Computed values

HSEsol predicts that intermetallic VAu3 (No. 166) has a volume per atom of 16.9 A^3/atom.
LDA gives Cl1 K2 Li1 O1 (No. 123) a volume per atom of 19.6 A^3/atom.
HISS gives tetragonal YC2 (+2% (001) biaxial strain) a volume per atom of 14.3 A^3/atom. As measured, unstrained YC2 (I4/mmm) has a volume of 13.95 Å³/atom (diffraction).
r2SCAN+rVV10 gives SnN (P-62m) a volume per atom of 14.2 A^3/atom.
OFR2 predicts that intermetallic CaAuLi (No. 8) (remark: doubtful: the cell isn't fully relaxed) has a volume per atom of 21.5 A^3/atom.
PBEsol+U predicts that O6 Pb1 Sb2 (No. 12) has a volume per atom of 15.6 A^3/atom. Experimentally, O6 Pb1 Sb2 (P-31m) has a volume of 14.49 Å³/atom (diffraction).
PET-OMAD-S (machine-learned potential) predicts that SrCuGe (strontium copper germanide) (No. 194) has a volume per atom of 22.6 A^3/atom.
optB88-vdW predicts that intermetallic YAg4In (No. 216) has a volume per atom of 20.3 A^3/atom.
LDA gives As1 Cd1 P1 Pb1 (No. 24) a volume per atom of 27.1 A^3/atom.
GGA-PBEsol gives Cu2CdSiS4 (Pmn21) (at 7.5 GPa) a volume per atom of 17.3 A^3/atom. In experiments on Cu2CdSiS4 (Pmn21) at ambient pressure, the volume is 19.24 Å³/atom (diffraction).
r²SCAN gives cubic Cs2HfBr6 (initial structure: I4/m) a volume per atom of 36.7 A^3/atom.
SevenNet-0 (machine-learned potential) gives ZnTe (zinc telluride) (No. 136) a volume per atom of 30.9 A^3/atom. Experiment gives ZnTe (F-43m) a volume of 28.22 Å³/atom (diffraction).
PET-MAD-S 1.6 (machine-learned potential) predicts that intermetallic CdZrZnSn (No. 47) has a volume per atom of 19.9 A^3/atom.
r²SCAN gives NiGe (I41/amd) a volume per atom of 12.7 A^3/atom. Experiment gives NiGe (Pnma) a volume of 13.40 Å³/atom (diffraction).
PBEsol+SOC gives Ag1 Cl6 Cs1 Fr1 Sc1 (No. 216) a volume per atom of 27.7 A^3/atom.
rev-vdW-DF2 gives SnZnS2 (R3m) (-0.75% biaxial strain in the (0001) plane) a volume per atom of 24.4 A^3/atom.
GGA-PBEsol predicts that Ti5MoAu2 (P-4m2) has a volume per atom of 15.9 A^3/atom.
r2SCAN+D3(BJ)+SOC predicts that ZrCuGe2 (zirconium copper germanide) (No. 129) has a volume per atom of 16.2 A^3/atom.
PET-MAD-S 1.6 (machine-learned potential) predicts that SrAlPt2Sn (I-4m2) has a volume per atom of 21.6 A^3/atom.
r²SCAN gives K2HgSnSe4 (I-42m) (+1.5% biaxial strain in the (001) plane) a volume per atom of 29.8 A^3/atom. In the lab, unstrained K2HgSnSe4 (I-42m) shows a volume of 28.27 Å³/atom (diffraction).
HISS gives intermetallic HfNi4 (No. 87) a volume per atom of 12.2 A^3/atom.
GGA-PBEsol gives SrInSnH (P3m1) a volume per atom of 23.7 A^3/atom.
r²SCAN predicts that ZrS (zirconium sulfide) (No. 129) (+2% (001) biaxial strain) has a volume per atom of 18.5 A^3/atom. In the lab, unstrained ZrS (P4/nmm) shows a volume of 19.88 Å³/atom (diffraction).
r²SCAN gives LaCu2Ga3 (P6/mmm) (-1.6% biaxial strain in the (10-10) plane) a volume per atom of 17.0 A^3/atom.
r2SCAN+D3(BJ) predicts that Hf2 Se3 Te3 Ti1 (No. 156) (under 2 GPa pressure) has a volume per atom of 25.4 A^3/atom.
HSE predicts that ordered Sr2In0.5Ga2.5Si (No. 44) has a volume per atom of 26.0 A^3/atom.
GAM predicts that YAgOS (R-3m) has a volume per atom of 18.4 A^3/atom.
HSE predicts that Rb3CuI2 (rubidium copper iodide) (No. 71) has a volume per atom of 50.6 A^3/atom.
LDA predicts that ScBrI2 (C2/m) has a volume per atom of 32.7 A^3/atom.
HSE12s predicts that CrAs2 (chromium arsenide) (No. 194) has a volume per atom of 16.4 A^3/atom.
r²SCAN predicts that intermetallic ZnCuGaAl (No. 67) has a volume per atom of 14.4 A^3/atom.
SG4 predicts that intermetallic Mg2La3In (No. 65) has a volume per atom of 29.8 A^3/atom.